Computed values

Task: estimate the ωB97X result for pyrite-type silicon(IV) oxide (space group Pa-3, no. 205).
Answer: calculated minimum direct band gap 12.10 eV
Experiment gives SiO2 (P42/mnm) an optical gap of 8.75 eV (single crystal, 290 K, optical absorption threshold).

Q: What does OFR2 give for Pb$_2$SSe (space group P4/mmm, no. 123) (strained +1.5% in shear between [001] and [110])?
A: The calculated minimum direct band gap is 0.288 eV.
In the lab, unstrained PbS0.5Se0.5 (alloy, Fm-3m) shows a band gap of 0.33 eV (300 K).

Task: estimate the HSE result for Ge$_3$N$_8$Si$_3$ (space group R3, no. 146) (+3% uniaxial deformation along [0001]).
Answer: calculated minimum direct band gap 4.580 eV, strain energy 12.57 meV/atom and uniaxial tensile stress (negative in compression) 13.15 GPa

Task: estimate the PBE0 result for carbon dioxide (space group P4$_2$/mnm, no. 136).
Answer: calculated minimum direct band gap 3.236 eV

Task: estimate the DSH result for Kr (space group P63/mmc).
Answer: calculated minimum direct band gap 12.47 eV
Experimentally, Kr (Fm-3m) has a band gap of 11.59 eV.

Task: estimate the RS-DDH result for CaO$_6$SnTe (space group P312, no. 149) (uniaxially strained by +3% along [1-100], zero transverse strain).
Answer: calculated minimum direct band gap 5.605 eV

Task: estimate the r²SCAN result for Cd6TiO8 (space group Fm-3m) (at 4 GPa).
Answer: calculated minimum direct band gap 0.846 eV

Task: estimate the B3PW91 result for WOBr4 (space group I4) (-0.75% biaxial strain in the (001) plane).
Answer: calculated minimum direct band gap 2.111 eV

Q: What does HSE give for hexagonal zinc telluride (space group P6$_3$mc, no. 186) (biaxially strained by -1.5% in the (11-20) plane)?
A: The calculated minimum direct band gap is 2.250 eV, the orientationally averaged effective hole mass (harmonic average) is 0.317 mₑ, the strain energy is 3.733 meV/atom and the average in-plane stress (σ$_{xx}$ + σ$_{yy}$)/2 (tensile > 0) is -1.387 GPa.
In experiments on ZnTe (P63mc), the band gap is 2.3 eV (nanostructure, micro-photoluminescence of single nanowires at room temperature). In experiments on unstrained ZnTe (zincblende, F-43m), the hole mass is 0.65 m_e.

Q: What does HSE06+D3 give for Cl$_7$InSe (space group P1, no. 1) (at p = 1 GPa)?
A: The calculated minimum direct band gap is 4.257 eV.

Q: What does r2SCANh give for S$_2$Se$_2$SnZr (space group Cm, no. 8) (biaxially strained by +3% in the (010) plane, cell otherwise fixed)?
A: The calculated minimum direct band gap is 0.623 eV.

Task: estimate the r2SCAN+D3(BJ) result for the mercury indium bromide HgInBr$_4$ (space group P-1, no. 2) (at the lattice parameters of HgGaBr$_4$).
Answer: calculated minimum direct band gap 2.772 eV

Task: estimate the DFT-LDA result for scandium sesquioxide (space group Pbcn, no. 60).
Answer: calculated minimum direct band gap 3.534 eV
Measurements on Sc2O3 (Ia-3) find a band gap of 6.0 eV (approximate).

Task: estimate the MS1 result for Os4Si3Ge3 (space group C222).
Answer: calculated minimum direct band gap 0.788 eV

Q: What does vdW-DF-cx give for As$_2$Ga$_2$S$_3$Te$_3$ (space group R3m, no. 160) (at the lattice parameters of Sb$_2$Ga$_2$S$_3$Te$_3$) (remark: doubtful: the gap is so narrow that the bands may be crossed or inverted)?
A: The calculated minimum direct band gap is 0.164 eV.

Q: What does HSE give for Al$_2$SSe$_3$Tl$_2$ (space group Pm, no. 6)?
A: The calculated minimum direct band gap is 3.242 eV and the median energy of optical transitions is 5.794 eV.

Q: What does HSE12 give for Cr$_2$S$_3$Se (space group P3m1, no. 156) (biaxially strained by -0.5% in the (0001) plane)?
A: The calculated minimum direct band gap is 0.962 eV.

Q: What does HSE give for the magnesium cadmium zinc oxide MgCd$_2$Zn$_2$O$_5$ (space group I-4m2, no. 119) (biaxially strained by +0.8% in the (001) plane)?
A: The calculated minimum direct band gap is 1.947 eV and the median energy of optical transitions is 8.544 eV.

Q: What does r2SCAN0 give for LaO$_{12}$Sb$_2$Sn$_2$Y (space group P31m, no. 157) (biaxially strained by +2.25% in the (0001) plane, cell otherwise fixed)?
A: The calculated minimum direct band gap is 4.422 eV.

Task: estimate the r2SCAN+D3(BJ) result for GaIn$_3$Se$_3$Te (space group R3m, no. 160) (-0.8% uniaxial deformation along [11-20]).
Answer: calculated minimum direct band gap 0.498 eV

Task: estimate the GW (G₀W₀@r2SCAN) result for CdHg$_3$Mg$_4$S$_2$Se$_6$ (space group Cm, no. 8) (-2% uniaxial deformation along [010]).
Answer: calculated minimum direct band gap 1.098 eV

Task: estimate the HSE result for Ca2HgO2Cl2 (space group C2/m).
Answer: calculated minimum direct band gap 5.262 eV

Q: What does GGA-PBEsol give for the magnesium cadmium zinc telluride MgCd$_5$ZnTe$_7$ (space group R3m, no. 160) (uniaxially strained by +2% along [11-20], zero transverse strain)?
A: The calculated minimum direct band gap is 0.678 eV.

Task: estimate the r²SCAN result for the lithium uranium oxide Li$_4$UO$_5$ (space group I4/m, no. 87) (biaxially strained by +2.25% in the (001) plane, cell otherwise fixed).
Answer: calculated minimum direct band gap 2.411 eV

Task: estimate the HSE result for the lead magnesium selenide Pb$_2$MgSe$_3$ (space group Immm, no. 71) (biaxially strained by +3% in the (001) plane).
Answer: calculated minimum direct band gap 1.585 eV, orientationally averaged effective hole mass (harmonic average) 0.218 mₑ, strain energy 14.17 meV/atom and average in-plane stress (σ$_{xx}$ + σ$_{yy}$)/2 (tensile > 0) 2.772 GPa

Task: estimate the evGW@r2SCAN result for Ge2Sn3ZnO6 (space group P4mm).
Answer: calculated minimum direct band gap 1.913 eV

Task: estimate the HSE06@PBE result for the zinc gallium aluminum sulfide ZnGaAlS$_4$ (space group I-4, no. 82).
Answer: calculated minimum direct band gap 4.014 eV

Task: estimate the DD-PBE0 result for Li6PO5I (space group F-43m) (+3% biaxial strain in the (001) plane, other dimensions held).
Answer: calculated minimum direct band gap 7.979 eV

Task: estimate the r²SCAN result for Al$_5$As$_4$Ga$_3$P$_4$ (space group Cm, no. 8).
Answer: calculated minimum direct band gap 0.713 eV

Task: estimate the HSE06+D3 result for Ga$_8$Se$_3$Te$_5$ (space group Pm, no. 6) (Pm ordered phase, 47% dissimilar pairs) (remark: doubtful: the cell may not be fully relaxed).
Answer: calculated minimum direct band gap 1.192 eV

Task: estimate the rVV10 result for C$_{18}$H$_{10}$Se$_4$ (space group P-1, no. 2).
Answer: calculated minimum direct band gap 0.642 eV

Q: What does HSE give for a sheet of Bi2O2ClBr (-1% biaxial strain in its plane)?
A: The calculated minimum direct band gap is 4.220 eV.